DFT results

1. Sn3Si3C4Ge2 (P3m1), at 20 GPa: PBEsol density of states within about 0.4 eV of the Fermi energy 0.148 states/eV per atom
2. ZrO2 (Fm-3m), on the lattice of CeO2: revPBE (remark: without LO-TO splitting) maximum zone-center phonon frequency (no LO-TO splitting) 391 cm⁻¹ [measured: unstrained ZrO2 (monoclinic, P21/c): highest zone-centre phonon 757 cm⁻¹ (highest Raman-active mode, Raman spectroscopy)]
3. Ga$_2$Pd$_2$Sm (I4/mmm), (110) in-plane biaxial strain of -2%: LDA density of states within about 0.2 eV of the Fermi energy 2.374 states/eV per atom, spin polarization around the Fermi energy 77.56 %, largest atomic spin magnetic moment 5.450 Bohr magnetons, E<sub>strained</sub> − E<sub>unstrained</sub> 5.655 meV atom⁻¹, ⟨σ<sub>∥</sub>⟩ (tension positive) -2.372 GPa
4. Ta<sub>3</sub>Al<sub>5</sub> (Pmmm): PET-OMAD-S (machine-learned potential) incompressibility 143 GPa
5. theta-Al<sub>2</sub>Cu: PBEsol average volume per atom 14.5 A^3/atom [measured: volume 14.96 Å³/atom (diffraction)]
6. Sc<sub>5</sub>AlN<sub>6</sub> (P4/mmm): PET-OMat-S+D3(BJ) (machine-learned potential) frequency of the lowest Γ-point optical mode (negative values denote imaginary frequencies) -67.19 cm⁻¹
7. ordered PbS₀.₂₅Se₀.₂₅Te₀.₅ (#12): LDA calculated smallest valence-to-conduction band gap at the same k-point 0.324 eV
8. Cu3Ni (I4/mmm), +2% uniaxial strain along [100]: PBEsol average volume per atom 11.1 A^3/atom